DFT results

Q: What does r2SCAN give for Mn2NiPt9 in No. 164?
A: The calculated bandgap is 0.00 eV.

Q: What does DSH give for AlHS2 in No. 160?
A: The calculated bandgap is 4.30 eV.

Q: What does HSE06 give for Cd4SbAsI2 in I-4?
A: The calculated bandgap is 1.40 eV.

Task: estimate the HSE06 result for Cd3O4Zn in No. 160.
Answer: calculated bandgap 1.13 eV
Experiment gives Cd3O4Zn (alloy, Fm-3m) an optical gap of 2.8 eV.

Task: estimate the HSE06 result for In2N3Sc in No. 156.
Answer: calculated bandgap 1.62 eV

Q: What does HSE06 give for SrLi2SiTe4 in I-42m (+1.6% biaxial strain in the (001) plane)?
A: The calculated bandgap is 1.33 eV.

Task: estimate the HISS+SOC result for Ag2BeSnTe4 in No. 82.
Answer: calculated bandgap 1.28 eV

Task: estimate the HSE06 result for Nb4Si4TaTi in No. 83.
Answer: calculated bandgap 0.00 eV

Task: estimate the LDA result for BrClLi2 in No. 115 (pressure: 1 GPa).
Answer: calculated bandgap 4.97 eV

Q: What does PBEsol give for C5Si3Zr2 in No. 119?
A: The calculated bandgap is 0.00 eV.

Task: estimate the HSE06 result for Ag2S2SiTe2Zn in No. 42.
Answer: calculated bandgap 0.68 eV

Q: What does DD-PBE0 give for RbSc2Cl7 in Cmmm (+3% biaxial strain in the (001) plane)?
A: The calculated bandgap is 5.03 eV.

Q: What does WC give for CoO2Pd delafossite (uniaxially strained by +1.5% along [0001], zero transverse strain)?
A: The calculated bandgap is 0.00 eV.
Experiment gives unstrained CoO2Pd (delafossite, R-3m) a band gap of 0 eV (metallic, no gap).

Task: estimate the HSE06 result for AgNa2O2Rb in No. 58.
Answer: calculated bandgap 3.10 eV

Task: estimate the r²SCAN0 result for AlCoMnTa in No. 216 (pressure: 3 GPa).
Answer: calculated bandgap 2.44 eV

Task: estimate the HSE12s result for nickel disulfide (NiS2) in No. 164 (keeping the NiSe2 lattice).
Answer: calculated bandgap 0.00 eV
In experiments on unstrained NiS2 (cubic pyrite, Pa-3), the band gap is 0.3 eV (300 K, optical studies).

Task: estimate the HSE06 result for cubic sodium antimonide (+1% uniaxial deformation along [001]).
Answer: calculated bandgap 1.08 eV
As measured, Na3Sb (hexagonal, Na3As type, P63/mmc) has a band gap of 1.1 eV (n-type).

Q: What does MVS give for CoNi3Si6V2 in No. 42?
A: The calculated bandgap is 0.00 eV.

Task: estimate the r²SCANh result for AgB2CuS4 in No. 82.
Answer: calculated bandgap 2.81 eV

Q: What does r²SCAN+rVV10 give for In5Ni6Sn in No. 155 (strained +1.5% in shear between [0001] and [1-100])?
A: The calculated bandgap is 0.00 eV.

Task: estimate the HSE06 result for CdO3Zn2 in No. 71 (remark: doubtful).
Answer: calculated bandgap 0.40 eV

Q: What does HSE06 give for fluorite-type AuIn2 (-0.75% uniaxial deformation along [110])?
A: The calculated bandgap is 0.00 eV.
Measurements on unstrained AuIn2 (Fm-3m) find a band gap of 0 eV (a metal, no gap).

Q: What does HSE06 give for Ga2Li2STe3 in No. 5?
A: The calculated bandgap is 2.74 eV.

Task: estimate the HSE06 result for rock salt zirconium nitride (-1.6% (111) biaxial strain).
Answer: calculated bandgap 0.00 eV
In experiments on unstrained ZrN (NaCl type, Fm-3m), the band gap is 0 eV (a metal, no gap).